{"compound": "orthorhombic Al1 Co4 Ni1 Pt4", "space_group": "Cmmm", "method": "PBEsol", "cell volume per atom [Å³/atom]": 13}
{"compound": "tetragonal strontium oxide", "space_group": "P42/mnm", "experiment": "SrO (Fm-3m): volume 17.19 Å³/atom (298 K, diffraction)", "method": "MACE-MPA-0 (machine-learned potential)", "cell volume per atom [Å³/atom]": 24}
{"compound": "Sc2FeRu3C2P2", "space_group": "Cm", "method": "PBEsol", "cell volume per atom [Å³/atom]": 13}
{"compound": "orthorhombic As1 C4 P1 Se2 Sn8", "space_group": "Imm2", "method": "PBEsol", "cell volume per atom [Å³/atom]": 18}
{"compound": "tetragonal Ir8 Mg1", "space_group": "I4/mmm", "method": "SevenNet-0 (machine-learned potential)", "cell volume per atom [Å³/atom]": 15}
{"compound": "monoclinic K2 S4 Sr1 Zn2", "space_group": "C2/m", "method": "PBEsol", "cell volume per atom [Å³/atom]": 25}
{"compound": "triclinic ordered Cs0.5K0.5CN5O2", "space_group": "P1", "method": "HSE06", "cell volume per atom [Å³/atom]": 16}
{"compound": "BaMgAu2Al2", "space_group": "P-3m1", "method": "r²SCAN+D4", "cell volume per atom [Å³/atom]": 23}
{"compound": "hcp Au", "space_group": "P63/mmc", "experiment": "volume 17.77 Å³/atom (diffraction)", "method": "PET-MAD-S 1.6 (machine-learned potential)", "cell volume per atom [Å³/atom]": 18}
{"compound": "NiMoB", "space_group": "P4/nbm", "method": "PBEsol", "cell volume per atom [Å³/atom]": 10}
{"compound": "tetragonal Ni1 Ru2 Y3", "space_group": "P4/mmm", "method": "PBEsol", "cell volume per atom [Å³/atom]": 19}
{"compound": "Fe4NiInGa", "space_group": "Cm", "method": "PBEsol", "cell volume per atom [Å³/atom]": 12}
{"compound": "SnS2", "space_group": "I-42d", "method": "HSE06", "cell volume per atom [Å³/atom]": 30}
{"compound": "tetragonal Ga1 Ge1 La1 Pd2", "space_group": "P4/nmm", "method": "PBEsol", "cell volume per atom [Å³/atom]": 19}
{"compound": "orthorhombic La1 O2", "space_group": "Immm", "method": "r²SCAN+rVV10", "cell volume per atom [Å³/atom]": 16}
{"compound": "orthorhombic Ge1 Ni3 Pd2 Si3", "space_group": "Amm2", "method": "PBEsol", "cell volume per atom [Å³/atom]": 13}